In the lab, LiH (Fm-3m) shows a volume of 8.45 Å³/atom (diffraction). cubic LiH (#225) was studied in r²SCAN, where its atomic volume equals 8 Å³ per atom.
When Ag2O3 (Fdd2) is measured, the formation enthalpy is 33.9 kJ/mol (298 K). Within r²SCAN+D4, orthorhombic Ag2O3 (#43) (spin polarization neglected) is found to have a heat of formation of -0.1 eV per atom.
Within r²SCAN+rVV10, In2TiF6 (Fm-3m) is found to have a heat of formation of -2.9 eV per atom.
Within a learned potential, Reuss's bound at 300 K, on a structure that the potential relaxed and DFT didn't, MgTcB4 (Pbam) is found to have a bulk modulus in the Reuss approximation at 300 K computed with a machine-learned force field of 204.3 GPa.
Within G0W0@r²SCAN (with r²SCAN's spin-orbit coupling added), monoclinic Na2LiICl4 (#12) is found to have a theoretical direct bandgap E_g,dir (G0W0 with SOC) of 3.86 eV and a theoretical direct QP gap minus fundamental QP gap (G_0W_0, SOC included) of 0.04 eV.
Within r²SCAN+rVV10, K4H2Cl (R-3m) is found to have a heat of formation of -0.8 eV per atom.
Within isotropic Eliashberg theory in PBEsol, orthorhombic MgPtAl2 (#63) is found to have an isotropic Eliashberg T_c of 0.0 K.
Within r²SCAN+rVV10, cubic Ba2Pt (#225) is found to have a ρ_calc of 7.13 g/cm³, a cohesive energy of 4.19 eV per atom and an electronic DOS g(E_F) of 0.57 per eV per atom.
ScSbO3 (R-3) was studied in r²SCAN, where its ρ_calc equals 4.18 g/cm³, its signed distance to the hull of all other phases (positive above) equals 32 meV per atom and its cohesive energy equals 5.60 eV per atom.
Within r²SCAN, monoclinic Li2Mg2HfSe5 (#12) (remark: without LO-TO splitting) is found to have a maximum zone-center phonon frequency (no LO-TO splitting) of 261 cm^-1.
monoclinic CaGeS2 (#11) was studied in r²SCAN, where its CBM effective mass equals 0.29 m0.
Within HSE06, cubic Ba2SrMoO6 (#225) is found to have an atomic volume of 16 Å³ per atom.
BeGa2Se4 (I-42m) was studied in r²SCAN, where its m_h* along the heaviest direction equals 0.73 m0, its splitting between the top two valence bands at the VBM equals 0.00 eV, its minimum CB to CB+1 separation ΔE_min around the CBM equals 1.19 eV, its closest approach in energy of the top valence band to the next lower band around the VBM equals 0.00 eV, its energy separation between the CBM and the opposite-spin conduction band edge equals 0.00 eV and its energy separation between the VBM and the opposite-spin valence band edge equals 0.00 eV.
Within r²SCAN, orthorhombic Mg4CdIn (#38) is found to have a theoretical VBM–CBM gap of 0.0 eV.
Within linear response in PBEsol, tetragonal Na3Ba5Pt (#107) is found to have an electron-phonon coupling parameter λ_el-ph of 0.16.
Within PBEsol, Pt2CuIn (P4/mmm) is found to have a resistivity ρ at 300 K of 7 μΩ-cm.
Within r²SCAN, kyawthuite (BiSbO4) (C2/c) is found to have a m_h* along the heaviest direction of 9.95 m0, a splitting between the top two valence bands at the VBM of 0.26 eV, a minimum CB to CB+1 separation ΔE_min around the CBM of 0.74 eV and a closest approach in energy of the top valence band to the next lower band around the VBM of 0.10 eV.
hexagonal BaAu3 (#191) was studied in r²SCAN, where its atomic volume equals 28 Å³ per atom.
Within r²SCAN, monoclinic Cd2Ge3O8 (#12) is found to have an atomic volume of 11 Å³ per atom.
Al2VO4(PO4) (C2) was studied in r²SCAN, where its theoretical VBM–CBM gap equals 4.0 eV.
Experiment gives CuGaO2 (R-3m) a density of 6.034 g/cm³ (X-ray). Within r²SCAN, orthorhombic CuGaO2 (#33) is found to have a ρ_calc of 5.76 g/cm³, a signed distance to the hull of all other phases (positive above) of 174 meV per atom and a cohesive energy of 4.44 eV per atom.
Within HSE06, triclinic InSn2F5 (#2) is found to have a theoretical E_g^dir of 3.61 eV.
orthorhombic PtBr2 (#58) was studied in r²SCAN+rVV10, where its net spin moment equals 0.0 μ_B/atom.
As measured, LiCoF4 (P21/c) has an ordered moment of 3.62 μB (for Co, 2 K, neutron powder diffraction). Within r²SCAN+U, monoclinic LiCoF4 (#14) is found to have a maximum local magnetic moment of 3.09 μB, a magnetization of 0.00 T and an energetic preference for ferromagnetism over the lowest-lying alternative ordering of -54 meV per magnetic atom.
pyrite-type NiAs2 (Pa-3) was studied in r²SCAN, where its heat of formation equals -0.3 eV per atom.
tetragonal CdZnGe2As4 (#82) (start: r²SCAN) was studied in G0W0@r²SCAN, where its smallest direct quasiparticle gap from G0W0 on top of r2SCAN equals 0.62 eV and its difference between the direct and fundamental band gaps (G0W0 from r2SCAN) equals 0.00 eV.
Within r²SCAN, triclinic Cu2Al2Si3P7 (#1) is found to have a theoretical VBM–CBM gap of 0.0 eV.
SrZnPF (P4/nmm) (temperature: 300) was studied in PET-MAD, anharmonic (SCPH), on a structure that the potential relaxed and DFT didn't, where its lowest static phonon frequency in the supercell at 300 K (SCPH, machine-learned potential) equals 47 cm^-1, its SCPH static frequency of the lowest cell-doubling phonon at 300 K with an MLIP equals 47 cm^-1, its static-limit frequency of the softest q = 0 optical phonon (if polar) at 300 K from SCPH with a machine-learned force field equals 72 cm^-1, its anharmonicity measure σ^A at 300 K (SCPH, MLIP) equals 0.26, its F_vib(300 K, SCPH, MLIP) equals -11.1 meV per atom and its dynamical stabilization temperature (SCPH, machine-learned potential) equals 0.0 K.
Within r²SCAN+rVV10, BaCu2Sb2 (I4/mmm) is found to have a fraction of incident solar radiation absorbed by a flat surface of 51 %, a −ε′/ε″ (532 nm) of 0.00, a reflectance at 532 nm of 50 %, a visible light transmittance of a film 10 nm thick of 31 % and a reflectance difference between polarizations at 532 nm of 17 points.
Ta2O3(C2O4)2 (C2/m) was studied in r²SCAN+rVV10, where its heat of formation equals -1.9 eV per atom.
tetragonal BaCu2Ge2 (#139) was studied in PBEsol, where its logarithmic average phonon frequency ω_log equals 9.8 meV, its London magnetic penetration depth of the defect-free crystal equals 46 nm, its superconducting coherence length in the clean limit equals 1087 nm and its product λ⟨ω²⟩ of EPC constant and mean square phonon frequency equals 87 meV².
LaZnGeH (P3m1) was studied in r²SCAN, where its net spin moment equals 0.0 μ_B/atom.